C14H10CuN2O11Sr (P-1) by r²SCAN+rVV10 → density-of-states mass of conduction electrons 16 m0, effective density of states for electrons at room temperature 1.7e+21 per cm³, energy offset of the next same-spin conduction band 0.34 eV, m_dh* 20 m0, 300 K effective density of valence-band states N_V 2.2e+21 per cm³, VB1–VB2 splitting in the spin channel of the VBM 0.04 eV
SnS2 (I-42d) by HSE06 → calculated bandgap 2.8 eV; vs experiment: SnS2 (P-3m1): optical gap = 2.29 eV (300 K, piezoreflectance)
Hf4SnGe (P4/mcc) by r2SCAN → average Bader charge of Hf 0.79 e, average Bader charge of Sn -1.44 e, average Bader charge of Ge -1.71 e
SiCH2Cl3 (P2_1/c) by r²SCAN+rVV10 → hole mass 3° off the bc-plane normal 2.2 m0, effective hole mass parallel to b 5.5 m0, effective hole mass along a direction tilted 3° from the c axis 10 m0
Cs3Ag2PbBr9 (P-3m1) by r²SCAN+rVV10 → D(E_F) 0.34 per eV per atom
Ta2Ir2SnGe (Pm) by r2SCAN → conduction-band effective mass along the [101] axis 0.29 m0, conduction-band effective mass along the [10−1] axis 0.34 m0, electron effective mass along the b axis 0.34 m0
Ta3Mn4Al (P4/mmm) by r2SCAN → unscreened Drude plasma energy 3.57 eV, lowest of the three principal unscreened plasma energies 1.67 eV, lowest bulk plasmon energy 20.70 eV, solar absorptance of an opaque sample 43 %, T_lum (film thickness 10 nm) 17 %, hyperbolic bandwidth 0.00 eV
Ti4C2S (Cmcm) by r2SCAN → L* 75, CIE a* 2, yellowness (b*) 4, colour coordinate C* (CIELAB) 5
Ba2PaWO6 (Fm-3m) by r²SCAN+U shifted to the HSE06 gap → linear absorption coefficient (direct transitions, 589 nm) 0.022 per μm, η_max of an ideal 0.5 μm thick solar cell (direct transitions only) 10.6 %
TiMo5 (C2/m) by r2SCAN → real part ε_1 of the complex permittivity for 633 nm light -1.1, ε″(633 nm) 28
C4H8N4O2 (P-1) by r²SCAN+rVV10 → energy above the hull (EAH) 66 meV per atom, cohesive energy 4.58 eV per atom, mass per unit volume 1.56 g/cm3
VIr (Cmmm) by r2SCAN → optical absorption per unit volume of a small spherical particle in water between 400 and 700 nm 6.7 μm²/μm³, optical absorption per unit volume of a small spherical particle in water between 700 and 1350 nm 2.7 μm²/μm³
NbSiAs (P4/nmm) by r2SCAN → L* 75, CIE a* 1, yellowness (b*) -5, colour coordinate C* (CIELAB) 5
Ba2Pd3Ga5 (Ibam) by r2SCAN → real part ε_1 of the complex permittivity for 633 nm light -8.2, ε″(633 nm) 13
Y3PdPt2Sn3 (P-62m), 119Sn Mössbauer spectrum by r2SCAN → isomer shift (IS) at the Sn site relative to CaSnO3 or SnO2 1.67 mm/s, QS(Sn) -0.73 mm/s, electric field gradient V_zz at Sn 8.82 ×10²¹ V/m², η_Q(Sn) 0.08
PtTe5 (P2/m) by r²SCAN+rVV10 → 5d orbital population per Pt atom (occupied states) 8.9, barycentre of the filled part of the Pt 5d band referenced to the Fermi energy -4.21 eV, 5s orbital population per Te atom (occupied states) 1.9, barycentre of the filled part of the Te 5s band referenced to the Fermi energy -11.63 eV, 5p orbital population per Te atom (occupied states) 4.0, barycentre of the filled part of the Te 5p band referenced to the Fermi energy -3.44 eV